Calculated properties

| Compound | Symmetry | System | experiment | Functional | Remark | Result |
|---|---|---|---|---|---|---|
| fluorite-type TbH₂ | - | -2.25% biaxial strain in (111), no Poisson relaxation | - | LDA (VWN) | not the ground state | net magnetization 2.0 μ_B/atom |
| Mg₂Cd₂CaZnO₆ | Cm, monoclinic | - | - | HSE06@PBE | - | computed smallest direct gap 2.780 eV |
| SnWO₅ | Pm, monoclinic | - | - | PET-OMat-S (machine-learned potential) | without LO-TO splitting | highest Γ-point phonon frequency 842 1/cm |
| Mn₂CuAs₂O₈ | P2₁/c, monoclinic | - | - | PBE+U | - | unit cell dimension a 4.975 Å; unit-cell parameter b 10.23 Å; c-axis length 8.467 Å; conventional-cell β 125.4 ° |
| PdBr₂ | C2/c, monoclinic | shear strain of +3.6% between the [001] and [010] directions | - | PBE+D3(BJ) | - | computed band gap 0.5 eV |
| MoSi₂C₃ | P3m1, trigonal | - | - | PET-OMat-S (machine-learned potential) | - | bulk modulus B_0 205 GPa |
| cubic ScN | - | - | Debye temperature = 721 K | GGA-PBEsol | - | isotropic Poisson ratio (VRH) 0.190; isotropic aggregate V_P 9.978 km/s; v_t (polycrystal) 6.174 km/s; Debye temperature from elastic constants 907.9 K |
| CdCo2O4 | Fd-3m | - | - | PBE+U | - | formation enthalpy -1.3 eV per atom |
| GeSi₂N₄ | Pm, monoclinic | - | - | GGA-PBE | doubtful: it includes the strain energy of another functional's geometry | formation enthalpy -0.6 eV per atom |
| Cd4HgSe5 | P63mc | - | - | Stillinger-Weber (force field) | - | lowest zone-centre optic mode frequency (negative when imaginary) 18.75 1/cm |
| In4P2AsSb | Cm | - | - | r²SCANh | doubtful: the step to a band edge, which was taken from another method's bands, may not hold here | computed band gap 0.0 eV |
| SnGeSi6 | Cm | Cm order with 67% unlike pairs | - | r²SCAN0 | - | computed band gap 1.6 eV |
| ScLuTa₂O₈ | P2, monoclinic | - | - | GGA-PBEsol | - | electron band mass 1.87 m_0 |
| MnFeOS | R3m, rhombohedral | - | - | GGA-PBEsol | - | unit cell dimension a 3.207 Å; c-axis length 15.80 Å; crystal density 5.621 g cm⁻³; mean nearest-neighbor separation 2.203 Å |
| HfNbV2O8 | C2/m | spins alternating (110) planes | - | DFT-LDA | doubtful | DOS within ~0.4 eV of E_F 0.637 states/eV per atom |
| Ag₅In | Pmm2, orthorhombic | - | - | MS2 | doubtful: it includes the strain energy of another functional's geometry | formation enthalpy 0.0 eV per atom |
| Ge₂MoCrTe₆ | - | free-standing 2D crystal, -2% in-plane biaxial strain | - | GGA-PBE | - | net magnetization 0.6 μ_B/atom |
| h-BN | - | +3% biaxial strain in (0001), no Poisson relaxation | - | rev-vdW-DF2 | - | electron band mass 0.51 m_0 |
| rutile MgF₂ | - | -0.5% (001) biaxial strain | unstrained MgF2 (P42/mnm): optical gap = 11.8 eV (single crystal, approximate one-photon absorption edge) | HSE06@PBE | - | computed smallest direct gap 9.381 eV |
| LiRhGa2 | Fm-3m | - | a = 6 Å (single crystal, 295 K, single-crystal X-ray diffraction) | GGA-PBEsol | - | crystal density 7.742 g cm⁻³; mean nearest-neighbor separation 2.590 Å; unit cell dimension a 5.980 Å; mean bond length between the Rh site and its 8 nearest neighbours 2.590 Å |
| ordered ZnS₀.₅Se₀.₅ | Cm, monoclinic | - | - | GGA-PBEsol | doubtful: it includes the strain energy of another functional's geometry | formation enthalpy -0.7 eV per atom |
| Na3As-type Rb3As | P63/mmc | -2% biaxial strain in the (0001) plane | unstrained Rb3As (Na3As type, P63/mmc): a = 6.05 Å | GGA-PBE | - | unit cell dimension a 6.050 Å; c-axis length 10.97 Å; crystal density 3.164 g cm⁻³; mean nearest-neighbor separation 3.555 Å; shortest center-to-vertex distance in the Rb coordination polyhedron 3.493 Å; longest Rb–neighbour distance in the first coordination sphere 3.961 Å |
| Sr₂RuNbO₆ | I4/m, tetragonal | -0.5% (001) biaxial strain | - | GGA-PBE | - | unit cell dimension a 5.618 Å; c-axis length 8.071 Å; crystal density 6.065 g cm⁻³; mean nearest-neighbor separation 2.126 Å; shortest center-to-vertex distance in the Ru coordination polyhedron 2.020 Å; longest Ru–neighbour distance in the first coordination sphere 2.036 Å |
| ZnSiCS | P3m1, trigonal | - | - | GGA-PBEsol | - | formation enthalpy -0.2 eV per atom |
| ZrSnTe₄ | P3̄m1, trigonal | +1% (0001) biaxial strain | - | DFT-LDA | - | DOS within ~0.2 eV of E_F 0.351 states/eV per atom |
| ordered Sn₀.₁₂₅Si₀.₈₇₅C | R3m, rhombohedral | - | - | GGA-PBEsol | doubtful: it includes the strain energy of another functional's geometry | formation enthalpy 0.0 eV per atom |
| Cs2AgBiBr6 | Fm-3m | - | - | r2SCAN meta-GGA | - | electron band mass 0.29 m_0 |
| Cs₃P | Fm3̄m, cubic | P = 2 GPa | - | PBE+D3(BJ) | - | isotropic Poisson ratio (VRH) 0.365 |
| ordered Mg₀.₆₂₅Zn₀.₃₇₅S₀.₁₂₅Se₀.₈₇₅ | R3m, rhombohedral | - | - | GGA-PBEsol | - | electron band mass 0.15 m_0 |
| ZrSe₂ | P3̄m1, trigonal | uniaxial ε_[112̄0] = -4.5%, ε_⊥ = 0 | unstrained ZrSe2 (1T, P-3m1): band gap = 1.2 eV | HSE06 hybrid DFT | doubtful: so small a gap may close between the k-points | computed band gap 0.0 eV |
| bct Sn | I4/mmm, tetragonal | - | - | GGA-PBEsol | - | DOS within ~0.2 eV of E_F 0.529 states/eV per atom; average band velocity magnitude at E_F 15.51 10⁵ m/s |
| CoPdGe₂ | Pmn2₁, orthorhombic | - | - | GGA-PBEsol | - | DOS within ~0.2 eV of E_F 0.370 states/eV per atom |